Experiment gives unstrained TiO2 (brookite, Pbca) a band gap of 2.96 eV. LDA predicts that brookite titanium dioxide (Pbca) (+2.4% biaxial strain parallel to (001), zero out-of-plane strain) has a calculated VBM–CBM gap of 2.24 eV.
HSEsol predicts that Ga2Al2As3Bi (Pm) (under uniaxial strain of +1% in the [100] direction, other dimensions fixed) (remark: doubtful: the step to a band edge, which was taken from another method's bands, may not hold here) has a calculated VBM–CBM gap of 0.00 eV.
PBEsol gives ScHfCu2 (P4/mmm) (-0.5% uniaxial strain parallel to [100]) a calculated VBM–CBM gap of 0.00 eV.
PBE predicts that MgNi2P (Pnma) (+0.5% uniaxial strain along [001]) has a calculated VBM–CBM gap of 0.00 eV.
r²SCAN gives SnWS2Se2 (Cm) a calculated VBM–CBM gap of 0.00 eV.
PBE gives Pb2ZrHfO6 (I4mm) a calculated VBM–CBM gap of 2.25 eV.
vdW-DF-cx gives Pt3Ni3Sn2 (P-4m2) (-1.6% uniaxial strain parallel to [110]) a calculated VBM–CBM gap of 0.00 eV.
PBEsol predicts that LiTi2N3 (Cmcm) has a calculated VBM–CBM gap of 0.00 eV.
LDA (VWN) gives Pt3Ni4 (Cm) (spin polarisation off) a calculated VBM–CBM gap of 0.00 eV.
revTPSS predicts that hafnium trichloride (P63/mcm) (at p = 0.5 GPa) has a calculated VBM–CBM gap of 0.00 eV.
PBEsol gives CeCdCuO4 (I4mm) (+1.5% uniaxial strain along [110]) a calculated VBM–CBM gap of 0.00 eV.
PBE predicts that calcium bromide chloride (P2/m) ((001)-plane biaxial strain: -2.4%) has a calculated VBM–CBM gap of 4.74 eV.
PBEsol gives ZrGe3O8 (Pmmm) a calculated VBM–CBM gap of 1.13 eV.
r²SCAN gives SrAl2HfO6 (I-42m) a calculated VBM–CBM gap of 3.71 eV.
GW (G0W0@LDA) predicts that ZrHfO4 (P-4m2) has a calculated VBM–CBM gap of 6.10 eV.
PBE+D3(BJ) predicts that Ti2VSnSe8 (P-3m1) (fixed Hf2VSnSe8 cell) has a calculated VBM–CBM gap of 0.00 eV.
As measured, Nb2O5 (P2/m) has a band gap of 3.1 eV (monoclinic, powder, diffuse reflectance spectroscopy). PBE predicts that niobium pentoxide (P2/m) has a calculated VBM–CBM gap of 1.69 eV.
HSE06 predicts that InMnO3 (P63/mmc) ((0001)-plane biaxial strain: -0.8%) (remark: not the ground state) has a calculated VBM–CBM gap of 0.00 eV.
PBE predicts that NbMo (Cmmm) (+3% biaxial strain parallel to (100), zero out-of-plane strain) has a calculated VBM–CBM gap of 0.00 eV.
HSE06@PBE predicts that Cd4S3Se (P3m1) (at p = 2 GPa) has a calculated VBM–CBM gap of 1.64 eV.
In the lab, GeO2 (P42/mnm) shows a band gap of 4.6 eV (rutile). GW (G0W0@PBE) gives rutile germanium dioxide a calculated VBM–CBM gap of 3.05 eV.
vdW-DF-C09 predicts that Sr2SeSO2 (Pm) (remark: doubtful: the cells may differ in a second way, such as a distortion that only some of them made, so their differences needn't come from the stated change) has a calculated VBM–CBM gap of 1.25 eV.
In the lab, unstrained ZnGeN2 (orthorhombic, Pna21) shows a band gap of 3.3 eV. HSE06@PBE gives zinc germanium nitride (R-3m) ((10-10)-plane biaxial strain: +0.5%) a calculated VBM–CBM gap of 1.77 eV.
PBE predicts that CoNiGeSi (Pmc21) (+1.8% shear deformation between [001] and [100]) has a calculated VBM–CBM gap of 0.00 eV.
As measured, Ga4PAs3 (alloy, F-43m) has a band gap of 1.72 eV (film, photoluminescence). HSE06@PBE predicts that Ga4PAs3 (P3m1) (at p = 1.5 GPa) has a calculated VBM–CBM gap of 1.33 eV.
PBE0@PBE predicts that cubic potassium hexabromoplatinate(IV) has a calculated VBM–CBM gap of 2.78 eV.
In experiments on unstrained Cu2O (Pn-3m), the band gap is 2.17 eV (300 K, direct). PBE+D4 gives Cu2O (Pn-3m) (+4.5% uniaxial strain along [110]) a calculated VBM–CBM gap of 0.50 eV.
HSE06@PBE gives GaAl3B2N6 (P3m1) a calculated VBM–CBM gap of 5.01 eV.
PBE0@PBE gives AlB3N4 (Pm) (+5.4% shear deformation between [100] and [010]) a calculated VBM–CBM gap of 4.90 eV.
GW (G0W0@LDA) gives LiBaBi (P-6m2) a calculated VBM–CBM gap of 0.68 eV.
B3LYP gives B2NSb (P-6m2) a calculated VBM–CBM gap of 0.00 eV.
PBEsol predicts that a free-standing 2D crystal of MgB2H8 has a calculated VBM–CBM gap of 5.35 eV.